Simulation summary

Within r2SCAN, Cu2AgIr (Pmm2) is found to have a D(E) averaged from about 0.2 eV below to about 0.2 eV above E_F of 0.733 states/eV per atom, a mean magnitude of the group velocity on the Fermi surface of 3.604 10⁵ m/s, a direction-averaged ω_p of 5.401 eV and a direction-averaged ρλ of 8.763 10⁻¹⁶ Ω m².
Within LDA, alpha-VSr2O4 ((001) plane strained biaxially by +2%) is found to have a D(E) averaged from about 0.2 eV below to about 0.2 eV above E_F of 0.413 states/eV per atom, a spin polarization near the Fermi level of 77.45 % and a largest on-site spin moment of 0.610 μB.
InV3 (Pm-3n) was studied in AM05, where its D(E) averaged from about 0.2 eV below to about 0.2 eV above E_F equals 1.948 states/eV per atom.
PdAuZn (Cm) (-2.25% biaxial strain in the (001) plane) was studied in r²SCAN+SOC, where its D(E) averaged from about 0.2 eV below to about 0.2 eV above E_F equals 0.237 states/eV per atom, its total energy per atom referenced to zero strain equals 10.28 meV atom⁻¹ and its mean biaxial stress (tension positive) equals -4.836 GPa.
Within HISS, TaTi2S5Se (P3m1) (at p = 1.5 GPa) is found to have a D(E) averaged from about 0.2 eV below to about 0.2 eV above E_F of 0.237 states/eV per atom.
Within PBEsol, CdMgLi2 (Fm-3m) is found to have a D(E) averaged from about 0.2 eV below to about 0.2 eV above E_F of 0.352 states/eV per atom, a mean magnitude of the group velocity on the Fermi surface of 9.774 10⁵ m/s, a direction-averaged ω_p of 7.190 eV and a direction-averaged ρλ of 9.794 10⁻¹⁶ Ω m².
NbPtAl2 (P4/mmm) (-1.5% uniaxial strain along [001]) was studied in HISS, where its D(E) averaged from about 0.2 eV below to about 0.2 eV above E_F equals 0.354 states/eV per atom and its mean magnitude of the group velocity on the Fermi surface equals 5.564 10⁵ m/s.
Within HSE06, CuRh2MgB (P4/mmm) (remark: doubtful) is found to have a D(E) averaged from about 0.2 eV below to about 0.2 eV above E_F of 0.054 states/eV per atom.
Within HSE06, Ni3MnS4 (P-43m) is found to have a D(E) averaged from about 0.2 eV below to about 0.2 eV above E_F of 0.319 states/eV per atom.
Within PBEsol, Ga2Cu3Dy (P6/mmm) is found to have a D(E) averaged from about 0.2 eV below to about 0.2 eV above E_F of 1.433 states/eV per atom, a spin polarization near the Fermi level of -69.60 % and a largest on-site spin moment of 4.607 μB.
Sn2PtCuSr (I-4m2) was studied in PBEsol, where its D(E) averaged from about 0.2 eV below to about 0.2 eV above E_F equals 0.470 states/eV per atom, its direction-averaged ω_p equals 5.392 eV, its bare in-plane plasma frequency ω_p,ab equals 5.296 eV, its intraband plasma energy for polarisation parallel to the c axis equals 5.578 eV, its direction-averaged ρλ equals 12.98 10⁻¹⁶ Ω m² and its basal-plane ρλ equals 12.58 10⁻¹⁶ Ω m².
Within PBEsol, Pb3Co2Mn (Cmmm) is found to have a D(E) averaged from about 0.2 eV below to about 0.2 eV above E_F of 0.794 states/eV per atom, a spin polarization near the Fermi level of 2.20 %, a modulus of rigidity (Hill average) of 43.54 GPa, a Young's modulus E in the Hill approximation of 113.7 GPa, a largest on-site spin moment of 3.061 μB and a Voigt-Reuss-Hill Poisson ratio ν_VRH of 0.305.
Within HISS, Ni2HfSi3 (P-4m2) is found to have a D(E) averaged from about 0.2 eV below to about 0.2 eV above E_F of 0.209 states/eV per atom.
Within WC, Y4In2O (I4/mmm) (remark: doubtful: the average over energy may be far from the value at the Fermi level itself, and can even change the other way) is found to have a D(E) averaged from about 0.2 eV below to about 0.2 eV above E_F of 0.503 states/eV per atom.
Pd2La2GeAs (P-6m2) (at p = 1 GPa) was studied in rev-vdW-DF2, where its D(E) averaged from about 0.2 eV below to about 0.2 eV above E_F equals 0.589 states/eV per atom.
Within HSE06, MgCa3O (Pm-3m) (fixed Ba3MgO cell) is found to have a D(E) averaged from about 0.2 eV below to about 0.2 eV above E_F of 0.388 states/eV per atom.
Pt3Ir5 (P4/mmm) was studied in LDA, where its D(E) averaged from about 0.2 eV below to about 0.2 eV above E_F equals 1.285 states/eV per atom.
Within HSE06, MnIrZrMg (F-43m) is found to have a D(E) averaged from about 0.2 eV below to about 0.2 eV above E_F of 0.238 states/eV per atom, a spin polarization near the Fermi level of 99.83 %, a modulus of rigidity (Hill average) of 60.53 GPa, a Young's modulus E in the Hill approximation of 157.6 GPa, a stiffness matrix element C11 of 174.5 GPa and a stiffness matrix element C12 of 111.1 GPa.
MoNbV6 (Amm2) was studied in PBEsol, where its D(E) averaged from about 0.2 eV below to about 0.2 eV above E_F equals 1.532 states/eV per atom, its modulus of rigidity (Hill average) equals 38.49 GPa, its Young's modulus E in the Hill approximation equals 108.6 GPa, its Voigt-Reuss-Hill Poisson ratio ν_VRH equals 0.411, its polycrystalline longitudinal sound velocity equals 5.845 km s⁻¹ and its transverse sound velocity v_t of the polycrystalline aggregate equals 2.275 km s⁻¹.
Within SCAN+rVV10, CoSn2 (Fm-3m) (-0.5% biaxial strain in the (001) plane) is found to have a D(E) averaged from about 0.2 eV below to about 0.2 eV above E_F of 0.539 states/eV per atom, a mean magnitude of the group velocity on the Fermi surface of 6.033 10⁵ m/s, a total energy per atom referenced to zero strain of 0.361 meV atom⁻¹ and a mean biaxial stress (tension positive) of -1.033 GPa.
Within rVV10, Sn3Se4Te2 (P-3m1) is found to have a D(E) averaged from about 0.2 eV below to about 0.2 eV above E_F of 0.389 states/eV per atom.
Ti3Cu (Fm-3m) (on the lattice of Ti3Ir) was studied in PBEsol, where its D(E) averaged from about 0.2 eV below to about 0.2 eV above E_F equals 1.574 states/eV per atom, its mean magnitude of the group velocity on the Fermi surface equals 1.961 10⁵ m/s, its spin polarization near the Fermi level equals -9.00 % and its largest on-site spin moment equals 0.572 μB.
Within r2SCAN, AlGaPdNi (F-43m) is found to have a D(E) averaged from about 0.2 eV below to about 0.2 eV above E_F of 0.362 states/eV per atom, a mean magnitude of the group velocity on the Fermi surface of 8.723 10⁵ m/s, a direction-averaged ω_p of 7.668 eV and a direction-averaged ρλ of 7.676 10⁻¹⁶ Ω m².
Within PBEsol, LuNi2B2C (I4/mmm) (+0.5% uniaxial strain along [001]) is found to have a D(E) averaged from about 0.2 eV below to about 0.2 eV above E_F of 0.511 states/eV per atom, a direction-averaged ω_p of 4.681 eV, a bare in-plane plasma frequency ω_p,ab of 4.707 eV, an intraband plasma energy for polarisation parallel to the c axis of 4.630 eV, a direction-averaged ρλ of 9.793 10⁻¹⁶ Ω m² and a basal-plane ρλ of 9.881 10⁻¹⁶ Ω m². As measured, unstrained LuNi2B2C (I4/mmm) has a plasma energy of 4 eV (quoted from Bommeli et al. 1997) and a plasma energy of 3.3 eV (in the basal plane, infrared reflectance).
AgSc3Mg2 (P4/mmm) was studied in HSE06, where its D(E) averaged from about 0.2 eV below to about 0.2 eV above E_F equals 0.646 states/eV per atom.
Within optB88-vdW, LiTiHf (P4/nmm) is found to have a D(E) averaged from about 0.2 eV below to about 0.2 eV above E_F of 1.039 states/eV per atom.
Within SCAN, WTaSi2C4 (P3m1) is found to have a D(E) averaged from about 0.2 eV below to about 0.2 eV above E_F of 0.284 states/eV per atom.
Within r2SCAN, Fe2Si (P-3m1) (remark: doubtful) is found to have a D(E) averaged from about 0.2 eV below to about 0.2 eV above E_F of 0.347 states/eV per atom, a spin polarization near the Fermi level of 61.86 % and a largest on-site spin moment of 2.801 μB.
Within PBEsol, RhNb (P2/m) (at p = 3 GPa) is found to have a D(E) averaged from about 0.2 eV below to about 0.2 eV above E_F of 0.979 states/eV per atom.
Within SCAN+rVV10, AlB2-type zirconium boride (uniaxial strain ∥ [1-100]: -2.4%, transverse dimensions constant) is found to have a D(E) averaged from about 0.2 eV below to about 0.2 eV above E_F of 0.093 states/eV per atom, a total energy per atom referenced to zero strain of 11.29 meV atom⁻¹ and a uniaxial stress (tension positive) of -15.23 GPa.
Within HSEsol, Cu3ZrSc2 (P4/mmm) is found to have a D(E) averaged from about 0.2 eV below to about 0.2 eV above E_F of 0.615 states/eV per atom.
CoFeSb (P4/nmm) was studied in r²SCAN-L, where its D(E) averaged from about 0.2 eV below to about 0.2 eV above E_F equals 0.628 states/eV per atom, its spin polarization near the Fermi level equals -40.81 % and its largest on-site spin moment equals 2.700 μB.